DFT results

According to DFT (PBE), Al5As6Ga (space group Cm, #8) (+2% [100] uniaxial strain) has a lattice constant a of 15.35 Å, a lattice constant b of 4.041 Å, a lattice constant c of 9.607 Å, a density of 3.790 g/cm³, a mean distance to the nearest neighbour of 2.483 Å and a shortest distance from Ga to its first shell of neighbours of 2.496 Å.

According to r2SCAN meta-GGA, C3TiV4 (space group P63/mmc, #194) (external pressure of 5 GPa) has a lattice constant a of 2.892 Å, a lattice constant c of 23.17 Å, a density of 5.693 g/cm³, a mean distance to the nearest neighbour of 2.121 Å and a mean distance from the Ti site to its 12 nearest neighbours of 2.856 Å.

At the DFT (PBE) level, Fe6GaBi (space group P-6m2) (no spin) shows a lattice constant a of 5.316 Å, a lattice constant c of 4.103 Å, a density of 10.15 g/cm³ and a mean distance to the nearest neighbour of 2.467 Å.

At the PBE+U level, Cr3O9RbTa (space group Pmn21, #31) shows a lattice constant a of 3.926 Å, a lattice constant b of 6.244 Å and a lattice constant c of 14.78 Å.

At the DFT-LDA level, Al3AsSb2 (space group Imm2, #44) shows a lattice constant a of 4.223 Å, a lattice constant b of 12.66 Å, a lattice constant c of 5.956 Å, a density of 4.166 g/cm³, a mean distance to the nearest neighbour of 2.520 Å and a shortest distance from Sb to its first shell of neighbours of 2.633 Å.

Experiment gives Ba2CoO7Si2 (P-421m) a = 8.171, c = 5.337 Å (293 K, diffraction). At the DFT (PBEsol) level, tetragonal Ba2CoO7Si2 (FM spin arrangement) shows a lattice constant a of 8.204 Å, a lattice constant c of 5.408 Å, a density of 4.578 g/cm³ and a mean distance to the nearest neighbour of 1.832 Å.

According to DFT (PBE), CdSnN2 (space group P3m1) (at 3 GPa) has a lattice constant a of 3.531 Å, a lattice constant c of 5.918 Å, a density of 6.735 g/cm³ and a mean distance to the nearest neighbour of 2.096 Å.

According to r2SCAN+rVV10, ordered MoS0.5Te1.5 (space group Imm2, #44) ((010)-plane biaxial strain: +0.5%) has a lattice constant a of 3.460 Å, a lattice constant b of 28.21 Å, a lattice constant c of 5.967 Å, a density of 6.920 g/cm³, a mean distance to the nearest neighbour of 2.621 Å and a shortest distance from Te to its first shell of neighbours of 2.702 Å.

As measured, Pb2Nb2O7 (Fd-3m) has a = 10.508 Å (cubic pyrochlore). According to DFT (PBE), Pb2Nb2O7 (space group Fd-3m) has a lattice constant a of 10.81 Å, a density of 7.499 g/cm³ and a mean distance to the nearest neighbour of 2.104 Å.

According to DFT (PBEsol), W3Mo3Co7 (space group R3m) (+1% uniaxial strain along [0001]) has a lattice constant a of 4.677 Å, a lattice constant c of 25.54 Å, a density of 12.89 g/cm³, a mean distance to the nearest neighbour of 2.468 Å, a shortest distance from Mo to its first shell of neighbours of 2.633 Å and a longest distance from Mo to its first shell of neighbours of 3.000 Å.

At the DFT (PBE) level, ordered Ga1.5Al0.5O3 (space group Cm, #8) (external pressure of 4 GPa) shows a lattice constant a of 12.24 Å, a lattice constant b of 3.036 Å, a lattice constant c of 5.788 Å, a density of 5.271 g/cm³ and a mean distance to the nearest neighbour of 1.842 Å.

Measurements on unstrained Bi2O2Se (I4/mmm) find a = 3.886, c = 12.207 Å (high-resolution X-ray diffraction). According to DFT (PBEsol), bismuth oxyselenide (space group I4/mmm, #139) ((110)-plane biaxial strain: +3.6%) has a lattice constant a of 3.907 Å, a lattice constant c of 12.59 Å, a density of 9.154 g/cm³, a mean distance to the nearest neighbour of 2.522 Å, a shortest distance from O to its first shell of neighbours of 2.335 Å and a longest distance from O to its first shell of neighbours of 2.335 Å.

According to DFT (PBEsol), GeN4SiZn2 (space group Pc, #7) ((010)-plane biaxial strain: -3%) has a lattice constant a of 4.956 Å, a lattice constant b of 5.456 Å, a lattice constant c of 7.877 Å, a density of 5.757 g/cm³, a mean distance to the nearest neighbour of 1.809 Å and a shortest distance from Zn to its first shell of neighbours of 1.972 Å.

At the DFT (PBEsol) level, Ti2SiGe (space group Pmmm) shows a lattice constant a of 3.628 Å, a lattice constant b of 3.769 Å, a lattice constant c of 4.346 Å, a density of 5.490 g/cm³, a mean distance to the nearest neighbour of 2.615 Å and a shortest distance from Ti to its first shell of neighbours of 2.615 Å.

At the DFT (PBE) level, YScNb2O8 (space group P1) (-1% uniaxial strain along [010]) shows a lattice constant a of 5.162 Å, a lattice constant b of 5.099 Å, a lattice constant c of 5.384 Å, a density of 5.301 g/cm³, a mean distance to the nearest neighbour of 2.014 Å and a shortest distance from Y to its first shell of neighbours of 2.194 Å.

According to PBE+D3(BJ), MoSSe3W (space group P3m1, #156) has a lattice constant a of 3.243 Å, a lattice constant c of 12.59 Å, a density of 7.943 g/cm³ and a mean distance to the nearest neighbour of 2.488 Å.